TlSbP2S6 in P2_1
functional: r2SCAN+rVV10
calculated minimum vertical gap between the valence and conduction bands: 2.20 eV
observed: band gap = 2.34 eV (powder, diffuse reflectance)

K3BN2 in R-3m
functional: r2SCAN+rVV10
calculated minimum vertical gap between the valence and conduction bands: 2.60 eV

LuYS3 in Cmcm
functional: HSE06
calculated minimum vertical gap between the valence and conduction bands: 2.02 eV

calcium zinc beryllium nitride (CaZnBeN2) in P3m1
functional: r2SCAN
calculated minimum vertical gap between the valence and conduction bands: 2.29 eV

HgAgSbI6 in R3
functional: HSE06
calculated minimum vertical gap between the valence and conduction bands: 2.30 eV

GeF2 in Pnma
functional: r2SCAN
calculated minimum vertical gap between the valence and conduction bands: 4.74 eV

cesium sulfide in Fm-3m
functional: HSE06
calculated minimum vertical gap between the valence and conduction bands: 3.56 eV

indium(I) bromide in Pm-3m
functional: HSE06
calculated minimum vertical gap between the valence and conduction bands: 1.40 eV
observed: InBr (Cmcm): smallest direct gap = 2.33 eV (2 K, polarised reflection)